* AlBPN in P3m1: HSE06 calculated band gap 2.0 eV
* Al23SnB8N32 in P1: DD-RSH-CAM with spin-orbit coupling calculated band gap 2.5 eV
* Zr27C26 in Fm-3m: r2SCAN calculated band gap 0.0 eV
* MgZnO2 in I41/amd: HSE06 calculated band gap 3.8 eV; vs experiment: MgZnO2 (alloy, P63mc): band gap 4.5 eV (film)
* Hf4Zr5 in P63/mmc: PBEsol calculated band gap 0.0 eV
* Y8Al16PN23 in Pm: r²SCANh calculated band gap 2.9 eV
* LaPr2BiO4I4 in P4mm: HSE06 (remark: 4f levels left out) calculated band gap 3.5 eV
* Lu2OF4 in P42/m: HSE06 calculated band gap 6.9 eV
* FeNi4Al in P4/mmm: r2SCAN calculated band gap 0.0 eV
* LaTh2ON3 in R-3m: HSE06 calculated band gap 2.3 eV
* Ba14AcBi7In6O42 in R-3: r²SCANh calculated band gap 1.8 eV
* NdCu2Si2 in I4/mmm: r2SCAN (remark: 4f levels left out) calculated band gap 0.0 eV
* Ca2CdO3 in C2/m: HSE06 calculated band gap 3.9 eV
* BaMgSbF in P4/nmm: r²SCAN+rVV10 calculated band gap 1.5 eV
* GaCrO3 in R3c: HSE06 calculated band gap 4.4 eV
* Ag8Al6RhHfF32 in P-1: HSE06 calculated band gap 2.9 eV